Simulation summary

At the DFT-PBE level, TaNbO₅ (Pm) (biaxially strained by -1% in the (010) plane) shows a strain energy per atom of 4.935 meV atom⁻¹ and a ⟨σ_∥⟩ (tension positive) of -5.433 GPa. At the DFT-HSE06 level, BiFeO3 (P4mm) (at 2 GPa) shows a computed bandgap energy of 3.41 eV. According to DFT-PBEsol, ilmenite cadmium metastannate (R3̄) has a volume per atom of 13.0 Å3/atom. At the DFT-PBEsol level, enargite-type copper(I) tetrathiophosphate (shear strain of +4.5% between the [100] and [001] directions) (remark: doubtful) shows a static dielectric constant of 11.5. At the PET-MAD-S 1.6+D3(BJ) (machine-learned potential) level, wurtzite zinc(II) sulfide (remark: without LO-TO splitting) shows a highest optical phonon frequency at Γ of 341 1/cm. Measurements on ZnS (F-43m) find a highest zone-centre phonon of 276.9 cm⁻¹ (inelastic neutron scattering at room temperature). At the DFT (LDA) level, FePtNi (P3m1) shows a volume per atom of 12.2 Å3/atom. At the DFT-PBE level, LaFe₃Ni₂Ga (P6₃/mmc) shows a volume per atom of 14.8 Å3/atom. According to PET-OMat-S (machine-learned potential), LiSnBi (F4̄3m) has an elastic constant C11 of 22.77 GPa, an elastic constant C12 of 35.26 GPa and an elastic constant C44 of -15.72 GPa. According to DFT-HSE06, GaAl₂N₃ (P6₃mc) has a computed bandgap energy of 4.74 eV. As measured, GaAl2N3 (alloy, P63mc) has a band gap of 4.87 eV (film, optical transmittance and reflectance). At the DFT-PBEsol level, NbRuCoAl (P4mm) (uniaxial [001] strain of +2%, laterally clamped) (remark: doubtful: differences from other cells or methods may come from unequal k-meshes, smearings or other settings; without LO-TO splitting) shows a highest optical phonon frequency at Γ of 358 1/cm. At the DFT-PBE level, Rb4HCl3 (P4/mmm) (-1% biaxial strain in the (100) plane) shows a computed bandgap energy of 3.18 eV. At the DFT-r2SCAN level, hexagonal close-packed palladium (P = 4.5 GPa) (remark: doubtful) shows a ρ of 12.01 g/cm³. In the lab, Pd (Fm-3m) at ambient pressure shows a density of 12 g/cm³ (at STP).